DFT results

Compound  Symmetry  System  experiment  Theory  Remark  Result
fluorite-type PtGa₂  Fm-3m  -  -  LDA  doubtful  density of states within about 0.4 eV of the Fermi level 0.448 states/eV per atom
WMoSi₄  Cmme  -  -  PET-MAD-S 1.6 (machine-learned potential)  -  bulk modulus 196 GPa
Na₂MoO₄  Fd-3m  Ta replacing Mo, 1 of 8 replaced  -  PBEsol  -  net spin moment of the cell 1 μB; largest spin moment on one atom 0.179 μB
(010) TiTaSiGe surface  Cm  7.1 Å thick film  -  PBE  -  work function 4.2 eV
(100) Zn₅Se₄Te surface  I-4m2  6.2 Å thick film  -  MACE-MPA-0 (machine-learned potential)  -  surface energy 0.3 J/m2
Sn₂Pt₂S₇Se  Cm  -  -  PET-OMat-S+D3(BJ) (machine-learned potential)  -  lowest optical phonon at the zone centre (negative if imaginary) 42.77 cm⁻¹
(010) In₂GaP₃ surface  Imm2  18.2 Å thick film  -  rSCAN  -  electron affinity 4.0 eV
(001) rock-salt SnSe surface  Fm-3m  9.0 Å thick film  SnSe (orthorhombic (GeS-type, Pnma)): electron affinity = 4.03 eV ((100) face, photoemission plus optical absorption)  PBEsol  -  electron affinity 4.0 eV
(010) Pd₂Pt₄Ge₃ surface  Amm2  5.8 Å thick film  -  PBE  -  mean distance to the nearest neighbour 2.508 Å; distance between the film's outermost nuclei 4.194 Å; shortest distance between two atoms 2.459 Å
BeCl₂  P-3m1  freestanding sheet, thickness 1 layer  -  PBE+D3(BJ)  -  electron affinity 1.7 eV
(100) tetragonal LaOCl surface  -  10.3 Å thick film  -  HSE06@PBE  -  theoretical smallest direct gap 6.228 eV
LuNi2B2C  I4/mmm  -  -  PET-OMat-S (machine-learned potential)  -  volume 11 Å³/atom